Simulation summary

| Compound | Symmetry | Case | Theory | Remark | Result | measured |
|---|---|---|---|---|---|---|
| orpiment (As2S3) | P21/c | +1% biaxial strain in the (010) plane | PET-OMat-S+D3(BJ) (machine-learned potential) | - | V/N 22.5 Å³/atom | unstrained As2S3 (P21/c): volume = 23.38 Å³/atom (diffraction) |
| C₆H₁₆CoN₁₀O₈ | No. 2 | +3.6% biaxial strain in the (001) plane | HSE06+D3 | - | calculated energy gap 5.08 eV | - |
| KAu₂P | No. 122 | +1.5% biaxial strain in the (001) plane, other dimensions held | MACE-MPA-0 (machine-learned potential) | doubtful | elastic strain energy 2.111 meV atom⁻¹; mean in-plane stress (negative in compression) 0.697 GPa | - |
| TlSe-type In₀.₅Ga₀.₅Se | - | +3.6% biaxial strain in the (001) plane | PET-OMat-S (machine-learned potential) | - | elastic strain energy 8.883 meV atom⁻¹; mean in-plane stress (negative in compression) 1.363 GPa | - |
| PbB₂ZrO₆ | No. 148 | at 4 GPa | DD-r²SCANH | - | calculated lowest direct bandgap 6.522 eV | - |
| Sc2Ti2O7 | Fd-3m | at 4 GPa | rigid-ion Morse (force field) | - | V/N 10.9 Å³/atom | - |
| NbAu₆Ag | No. 12 | -3.6% uniaxial strain along [001] | PET-MAD-S 1.6 (machine-learned potential) | - | V/N 17.5 Å³/atom | - |
| Mo₅Ga₂C₃ | No. 166 | - | SG4 | - | density of electronic states g(E) within roughly 0.2 eV on either side of the Fermi level 0.625 states/eV per atom | - |
| MnFe3PdPt5 | Pmm2 | - | LDA | not the ground state; doubtful: it includes the strain energy of another functional's geometry | ΔE_f -0.10 eV per atom | - |
| TiMoS2Te2 | P-6m2 | +1.5% biaxial strain in the (0001) plane | rev-vdW-DF2 | - | magnetic moment per atom 0.04 μ_B/atom | - |
| PtS (platinous sulfide) | No. 84 | -2% biaxial strain in the (100) plane | HSE06 | - | V/N 16.7 Å³/atom | unstrained PtS (P42/mmc): volume = 18.36 Å³/atom (diffraction) |
| zinc-blende indium monophosphide | No. 216 | +6.75% shear strain between [001] and [110] | HSE06 | - | mean distance to the closest neighbouring atom 2.529 Å; shortest center-to-vertex distance in the P coordination polyhedron 2.529 Å; distance from P to its farthest first-shell neighbor 2.586 Å | - |
| Sn2TiO4 | P42/mbc | +1.5% biaxial strain in the (001) plane | PBEsol | - | V/N 15.6 Å³/atom | - |
| ordered Zr₀.₅Ti₀.₅FeIrIn | No. 115 | - | PET-OMat-S (machine-learned potential) | - | V/N 15.9 Å³/atom | - |
| trigonal barium silicide | - | -0.75% biaxial strain in the (11-20) plane | HSE06 | - | density of electronic states g(E) within roughly 0.2 eV on either side of the Fermi level 0.218 states/eV per atom; ⟨v_F⟩ 6.777 10⁵ m/s | - |
| ZnBr3 | C2 | - | vdW-DF2 | doubtful: it relaxed to a cell whose proportions differ from the given one's by over 8% | minimum optical phonon frequency ω_min at the Γ point (imaginary modes negative) 42.66 cm-1 | - |
| 1T-silicon ditelluride | - | +2.4% uniaxial strain along [1-100] | HSE06+D3(BJ) | - | ⟨v_F⟩ 5.374 10⁵ m/s; elastic strain energy 2.526 meV atom⁻¹; uniaxial stress σ (positive in tension) 1.530 GPa | - |
| PdCu₂Si | No. 38 | - | PET-OMat-S (machine-learned potential) | - | bulk modulus B 144 GPa | - |
| BaMn₂Al₂ | No. 139 | - | HSE06 | - | magnetic moment per atom 0.00 μ_B/atom | - |
| D019 WCo₃ | No. 194 | +0.8% biaxial strain in the (10-10) plane | HSE06 | doubtful | elastic strain energy 2.102 meV atom⁻¹; mean in-plane stress (negative in compression) 3.223 GPa | - |
| Co₂PtPd | No. 123 | -1% uniaxial strain along [001] | PBEsol | - | magnetic moment per atom 1.10 μ_B/atom | - |
| FePd2Zn | I4/mmm | spins up-up-down-down | PBEsol | - | calculated energy gap 0.00 eV | - |
| C₁₆H₁₂N₈Se₂ | No. 2 | - | rVV10 | doubtful | harmonic mean of the directional hole effective masses 3.141 m_e | - |
| ordered Hf₀.₈Zr₀.₂Co | No. 123 | - | optB88-vdW | - | magnetic moment per atom 0.33 μ_B/atom | - |
| Mg₂RuH₆ | No. 225 | at 12 GPa | WC | doubtful | harmonic mean of the directional hole effective masses 8.477 m_e | - |
| Cr₃B₄ | No. 71 | - | r²SCAN+rVV10 | - | ΔE_f -0.38 eV per atom | formation enthalpy = -0.4163 eV/atom (orthorhombic, 298 K) |
| Ti2CrCN2 | Fmm2 | - | r2SCAN | - | distance from Ti to its farthest first-shell neighbor 2.180 Å | - |
| ordered Mg₀.₄Hg₀.₄Zn₀.₂Te | No. 160 | R3m order with 25% unlike pairs | HSE06 | - | calculated energy gap 1.12 eV | - |
| Mg3As2O8 | Cmce | - | HSE06 | - | calculated energy gap 4.97 eV | - |
| Bi2CN2O2 | P-3m1 | - | SCAN | - | harmonic mean of the directional hole effective masses 0.994 m_e; median of the energy distribution of optical transitions 5.591 eV | - |
| Hf₄Ag₃PdCu₄ | No. 38 | - | PBEsol | - | density of electronic states g(E) within roughly 0.4 eV on either side of the Fermi level 0.442 states/eV per atom; energy per atom referenced to the I4mm atomic arrangement -1.087 meV atom⁻¹ | - |
| ordered Hf₀.₅Ti₁.₅Sn | No. 164 | P-3m1 order with 57% unlike pairs | LDA | - | calculated energy gap 0.00 eV | - |